DFT results

Crystal  Symmetry  Case  Functional  Remark  Result  experimental value
triclinic Rb₂UO₂Cl₄·2H₂O  P1̄  -  r2SCAN+rVV10  -  bulk modulus 18 GPa  -
monoclinic Y₆Ge₄SiTe  P2₁/m  -  r²SCAN  -  elongation of the equilibrium shape 1.08; flatness of the equilibrium shape 1.32; share of the equilibrium shape on its main form of face 37 %; mean surface energy of the equilibrium shape 0.79 J/m²; formation energy of a 5 nm particle -0.910 eV per atom; sphericity of the equilibrium shape 0.84  -
Sr4Sn2RuO10  P21/c  (100) surface  r²SCAN  on (100), with the saddle 1.01 eV below the gas  barrier to splitting gaseous H2O in r2SCAN 0.00 eV  -
trigonal Zn₃In₂Ge₃Te₉  P3m1  -  r2SCAN+rVV10  -  density 6.21 g/cm³; cohesive energy 2.89 eV/atom; states at Fermi level 0.31 per eV per atom  -
orthorhombic La₂HfTe₅  Pnma  -  r2SCAN+rVV10  -  formation energy -1.53 eV/atom  -
monoclinic Sn₅Te₆  C2/m  -  r²SCAN  -  volume 33.0 Å³/atom  -
hexagonal Ni₂Zn₃Sn₂  P6₃/mmc  -  r²SCAN  -  formation energy -0.08 eV/atom  -
rhombohedral YAl(BO₃)₂  R3̄  -  PBEsol ΔSCF, scaled to measurement  -  estimated energy of Ce³⁺'s lowest 4f-5d absorption 3.83 eV  -
rhombohedral CaBi₁₂BeTe₂₁  R3  (0001) face  r2SCAN+rVV10  -  surface energy 0.17 J/m2  -
Be2GaGeSiN5  C222  (051) surface  r²SCAN  -  surface energy 2.56 J/m2  -
tetragonal Cu₂MgSiS₄  I4̄  -  HSE  -  calculated band gap 3.17 eV  Cu2MgSiS4 (Pmn21): band gap 3.2 eV (powder, UV/Vis/NIR diffuse reflectance)
Ba2MnPd2  P-3m1  -  r²SCAN  -  shear modulus 10 GPa; Young's modulus 25 GPa  -
triclinic MnAl₇Nb₈O₃₁F  P1  -  r²SCAN  -  bulk modulus 179 GPa  -
LaRh2P  Cmcm  -  r²SCAN  -  formation energy -1.16 eV/atom  -
Sm2GeSb  Cmcm  (111) surface  r²SCAN  -  surface energy 0.69 J/m2  -
stannite Ag₂ZnGeSe₄  -  -  r2SCAN+rVV10  -  density 5.69 g/cm³; energy above competing phases 38 meV/atom; cohesive energy 3.20 eV/atom  -
rhombohedral ScCuSb  R3m  -  r²SCAN  -  density 6.38 g/cm³; energy above competing phases 39 meV/atom; states at Fermi level 0.13 per eV per atom  -
orthorhombic InAl₂N₃  Cmc2₁  -  G₀W₀@r2SCAN, before the exciton  -  calculated band gap by G0W0, before the exciton 3.91 eV  -
InGaTe2  P-6m2  -  HSE  -  calculated band gap 0.92 eV  -
Mo5O12  P213  -  HSE  -  calculated least direct gap 1.97 eV; density 3.50 g/cm³  -
orthorhombic CdIn₂GeN₄  Pmn2₁  -  r²SCAN  -  formation energy -0.10 eV/atom  -
orthorhombic ScMoO₄  Pbcn  -  r2SCAN+U  -  volume 11.5 Å³/atom  -
orthorhombic Nb₂Mn₄Si₅  Ibam  (011) face  r²SCAN  on (011), N next to Nb, H to Mn and Nb  energy of NH3's fragments side by side in r2SCAN -1.53 eV  -
orthorhombic AlB₃C₃N₂  Aem2  -  r²SCAN  -  magnetic moment 0.00 μB/atom  -